| Formula | Space group | System | Method | Result | experiment |
|---|---|---|---|---|---|
| IrSbP | P2_1/c | - | HSE06 | calculated band gap 1.45 eV | - |
| CuCd2GaS4 | I-4 | - | HSE12s | calculated band gap 2.08 eV | - |
| cubic Laves phase NbCo2 | - | ε_biax = +1% in the (001) plane | MACE-MPA-0 (machine-learned potential) | volume 12.9 Å³ per atom | unstrained NbCo2 (Fd-3m): volume 12.95 Å³/atom (diffraction) |
| Ga3BNSb3 | Amm2 | - | PET-OMAD-S (machine-learned potential) | formation energy 0.09 eV per atom | - |